Task: estimate the HSE06@PBE result for nitrogen incorporated on the oxygen sublattice (4-fold site) in ordered Sn₀.₅Si₀.₅O₂ [Cmmm] (6.25% N doping, +3% biaxial strain in the (010) plane ({110} in the parent tetragonal cell)).
Answer: computed maximum gap around the Fermi energy 2.913 eV, computed HOMO-LUMO energy gap ΔE_HL 2.913 eV, total magnetic moment per cell 1 μB and largest single-site spin moment (m_max) 0.311 μB

Task: estimate the B3LYP result for As substituting for Se (site 3 of 3) in W3MoSe6Te2 [Pmm2] (1 in 12) (remark: doubtful).
Answer: computed maximum gap around the Fermi energy 0.758 eV, total magnetic moment per cell 0.000 μB and largest single-site spin moment (m_max) 0.000 μB

Task: estimate the PBEsol0 result for β-Ge3N4 [P63/m].
Answer: computed maximum gap around the Fermi energy 4.076 eV and computed HOMO-LUMO energy gap ΔE_HL 4.076 eV

Task: estimate the HSE03 result for a neutral molybdenum-on-tungsten antisite (site 1 of 2) in W₂Mo₂S₃Se₅ [P3m1] (supercell of 36 atoms).
Answer: computed maximum gap around the Fermi energy 0.926 eV and computed HOMO-LUMO energy gap ΔE_HL 0.926 eV

Task: estimate the PBE result for fluorine incorporated on the oxygen sublattice in rutile-type ZrO₂ (1 of 16 replaced).
Answer: computed maximum gap around the Fermi energy 3.776 eV and computed HOMO-LUMO energy gap ΔE_HL 0.000 eV
Experimentally, undoped ZrO2 (phase not stated) has a band gap of 5.8 eV.

Q: What does PBE give for a neutral lithium interstitial defect in Se [P3₁21] (-1% biaxial strain in the (0001) plane, 27-atom supercell)?
A: The computed maximum gap around the Fermi energy is 0.284 eV and the computed HOMO-LUMO energy gap ΔE_HL is 0.000 eV.
Experimentally, undoped Se (hexagonal selenium, P3121) has a band gap of 1.8 eV (quoted experimental value).

Q: What does PBE give for a neutral lead vacancy defect in a sheet of PbCdTe₂ (supercell of 36 atoms) (remark: doubtful: the moment doesn't fit the electron count, so bands are partly filled on this k-mesh)?
A: The computed maximum gap around the Fermi energy is 0.363 eV and the computed HOMO-LUMO energy gap ΔE_HL is 0.000 eV.

Q: What does HSE06 give for iron incorporated on the beryllium sublattice in NaBeAs [P6₃/mmc] (1 of 8 replaced)?
A: The computed maximum gap around the Fermi energy is 1.312 eV, the computed HOMO-LUMO energy gap ΔE_HL is 1.312 eV, the total magnetic moment per cell is 4 μB and the largest single-site spin moment (m_max) is 3.392 μB.

Task: estimate the HSE06 result for sulfur incorporated on the bromine sublattice in YBi₂O₄Br [P4/mmm] (1 of 4 replaced).
Answer: computed maximum gap around the Fermi energy 1.498 eV, computed HOMO-LUMO energy gap ΔE_HL 0.000 eV, total magnetic moment per cell 1 μB and largest single-site spin moment (m_max) 0.601 μB

Q: What does HSE06@PBE give for In₂Al₂P₃As [Amm2]?
A: The computed maximum gap around the Fermi energy is 1.924 eV and the computed HOMO-LUMO energy gap ΔE_HL is 1.924 eV.

Q: What does HSE06@PBE give for famatinite Ga₀.₇₅Al₀.₂₅As?
A: The computed maximum gap around the Fermi energy is 1.496 eV and the computed HOMO-LUMO energy gap ΔE_HL is 1.496 eV.
Measurements on Ga0.75Al0.25As (alloy, F-43m) find a band gap of 1.81 eV (film, 300 K, direct, reflectivity).

Task: estimate the PBEsol result for Zn substituting for Al in InAlS3 [R32] (1 in 6).
Answer: computed maximum gap around the Fermi energy 1.412 eV and computed HOMO-LUMO energy gap ΔE_HL 0.000 eV

Q: What does HSE06 give for a neutral Sc-on-Cu antisite in ScCu2GaO4 [P-3m1] (32-atom cell)?
A: The computed maximum gap around the Fermi energy is 1.748 eV and the computed HOMO-LUMO energy gap ΔE_HL is 0.750 eV.

Q: What does PBEsol give for silicon incorporated on the aluminum sublattice in AlPO₄ [I4̄] (1-in-8 doping, with -1% equibiaxial strain parallel to (001))?
A: The computed maximum gap around the Fermi energy is 5.554 eV and the computed HOMO-LUMO energy gap ΔE_HL is 0.000 eV.
As measured, undoped AlPO4 (phase not stated) has an optical gap of 8.1 eV.

Q: What does PBEsol give for niobium incorporated on the titanium sublattice in ordered Hf₀.₅Ti₀.₅O₂ [I4₁md] (1 of 6 replaced)?
A: The computed maximum gap around the Fermi energy is 2.442 eV and the computed HOMO-LUMO energy gap ΔE_HL is 0.000 eV.
In the lab, Hf0.5Ti0.5O2 (orthorhombic, Pbcn) shows an optical gap of 3.42 eV (film, as deposited, indirect allowed transition, XPS Hf:Ti 0.48:0.52, optical absorption).

Q: What does HSE03 give for ordered Hf₀.₂₅Ti₀.₇₅O₂ [C222]?
A: The computed maximum gap around the Fermi energy is 3.580 eV and the computed HOMO-LUMO energy gap ΔE_HL is 3.580 eV.